| compound | space group | case | experimental value | theory | remark | ω_max(Γ) [cm^-1] |
|---|---|---|---|---|---|---|
| cassiterite (SnO2) | - | - | highest zone-centre phonon = 776 cm⁻¹ (rutile, single crystal, B2g, Raman) | rigid-ion Morse (force field) | without LO-TO splitting | 857 |
| B1 InAs | - | - | InAs (F-43m): highest zone-centre phonon = 214.8 cm⁻¹ | RPBE | without LO-TO splitting | 100 |
| InSbSTe2 | - | sheet, on the lattice of BiSbSTe2 | - | LDA | without LO-TO splitting | 228 |
| rock-salt InN | - | uniaxially strained by -0.75% along [001] | InN (F-43m): highest zone-centre phonon = 457 cm⁻¹ (film, Raman scattering) | PBEsol | without LO-TO splitting | 305 |
| NiPtW2 | C2/m | - | - | MACE-MPA-0 (machine-learned potential) | without LO-TO splitting | 164 |
| KNbH3 | Pm-3m | -1% biaxial strain in the (111) plane | - | PBEsol | without LO-TO splitting | 1473 |
| Nb2O5 | Pbam | [010] axis strained by +1%, remaining dimensions unchanged | unstrained Nb2O5 (H, P2/m): highest zone-centre phonon = 995 cm⁻¹ (298 K) | r2SCAN | without LO-TO splitting | 981 |
| AlInBN3 | Cm | - | - | PET-OMAD-S+D3(BJ) (machine-learned potential) | without LO-TO splitting | 938 |
| MoSn2 | P6222 | -0.8% biaxial strain in the (0001) plane | - | SevenNet-l3i5 (machine-learned potential) | doubtful: it relaxed to a cell whose proportions differ from the given one's by over 8%; without LO-TO splitting | 182 |
| Sb3GaP4 | Cm | - | - | PBEsol | without LO-TO splitting | 302 |
| AlBN2 | P3m1 | +2.25% shear strain between [1-100] and [11-20] | - | PET-MAD-S 1.6 (machine-learned potential) | without LO-TO splitting | 1047 |
| ordered Cd0.5Hg0.5Se0.5Te0.5 | P3m1 | - | - | PBEsol | without LO-TO splitting | 161 |